Calculated properties

Ge7Si3 (Imm2) was studied in PBEsol, where its unit-cell edge length a equals 3.968 Å, its b equals 19.81 Å, its c-axis lattice parameter equals 5.603 Å, its mass per unit volume equals 4.468 g cm⁻³, its mean nearest-neighbour distance equals 2.403 Å and its mean nearest-neighbour (NN) distance of silicon for a coordination number of 4 equals 2.395 Å.

GeSi3C3Sn (Cm) was studied in MACE-MPA-0 (machine-learned potential), where its B0 equals 123 GPa.

Within HSE06@PBE, PbSnSeTe(11-20) surface (R3m) (4.4 Å thick film) is found to have a theoretical direct band gap of 1.610 eV.

The (001) surface of NiWO4 (P2/c) (4.9 Å film) was studied in PBEsol+U (remark: not the ground state; doubtful: it includes the strain energy of another functional's geometry), where its γ_surf equals 1.36 J/m².

Cu3Ni5 (I4/mmm) was studied in SevenNet-l3i5 (machine-learned potential), where its E_form equals 0.02 eV per atom.

Experiment gives GeS (Pnma) an electron affinity of 4.11 eV (photoemission ionisation energy minus band gap). A 2D form of orthorhombic GeS (Pnma) (layer count 1) was studied in rev-vdW-DF2, where its CBM depth below vacuum equals 3.53 eV.

AsP3 (R-3m) was studied in PBE+D3(BJ) (remark: doubtful: differences from other cells or methods may come from unequal k-meshes, smearings or other settings), where its G_VRH equals 51.44 GPa, its Young's modulus E in the Hill approximation equals 120.5 GPa, its elastic tensor component C11 equals 169.8 GPa, its elastic tensor component C12 equals 43.31 GPa, its elastic tensor component C13 equals 33.81 GPa and its elastic tensor component C33 equals 60.10 GPa.

Within PBE, Al substituting for Ni in FeNiB2 (Amm2) (1 in 6) is found to have a unit-cell edge length a of 2.989 Å, a b of 2.942 Å, a c-axis lattice parameter of 7.401 Å, an average bond length at the dopant site (7 nearest neighbors) of 2.238 Å and a relative change in mean atomic volume of 1.512 %.

Within optB88-vdW, a neutral O vacancy in CrOCl (Pmmn) (24-atom cell, from the pure elements) (remark: doubtful: it includes the strain energy of another functional's geometry) is found to have a formation enthalpy of 5.14 eV.

The (010) surface of TiMo4 (Fmmm) (4.5 Å film) was studied in PBE, where its work function φ equals 4.49 eV.

Hf2SeTe3 (P3m1) was studied in TPSS, where its average DOS within approximately ±0.4 eV of the Fermi level equals 0.419 states/eV per atom.

Within PBE, TiCoCu2(110) surface (Pmmm) (4.3 Å thick film) is found to have a γ_surf of 1.64 J/m².